| Crystal | Space group | experimental value | Theory | Remark | Calculated bandgap energy [eV] |
|---|---|---|---|---|---|
| ZnSb2O4 | P42/mbc | - | DFT-HSE06 | - | 3.63 |
| CsMg4P3 | P4/mmm | - | DFT-HSE06 | - | 2.06 |
| half-Heusler AlLiSi | - | - | DD-RSH-CAM | - | 0.43 |
| perovskite HoO3Sc | - | HoO3Sc (Pnma): band gap = 5.95 eV (film, ellipsometry) | r²SCAN+rVV10 | 4f levels left out | 5.13 |
| monoclinic BaI2O6 | C2/c | - | DFT-HSE06 | - | 5.03 |
| orthorhombic Au2GeO3 | P2_12_12_1 | - | DFT-HSE06 | - | 2.10 |
| U3Ru4P4 | Immm | - | DFT-r2SCAN | - | 0.00 |
| L12 Au3Cu | - | band gap = 0 eV (ordered L1_2, metallic, no gap) | DFT-r2SCAN | - | 0.00 |